| compound | space group | case | method | mean atomic volume [Å3/atom] | expt. |
|---|---|---|---|---|---|
| ordered Mg₀.₅Cd₀.₅Ag | P4/mmm | - | DFT-PBEsol | 18 | Mg0.5Cd0.5Ag (Fm-3m): volume 18.29 Å³/atom (diffraction) |
| Heusler LiPd₂Ge | - | uniaxially strained by -3% along [001] | PET-MAD-S 1.6 (machine-learned potential) | 14 | - |
| CaZn2Sb2 | P-3m1 | -1% biaxial strain in the (0001) plane | SevenNet-l3i5 (machine-learned potential) | 26 | unstrained CaZn2Sb2 (P-3m1): volume 25.50 Å³/atom (diffraction) |
| NaAlSi | P4/nmm | +2% equibiaxial strain in (001) | PBE+D3(BJ) | 21 | unstrained NaAlSi (P4/nmm): volume 21.03 Å³/atom (diffraction) |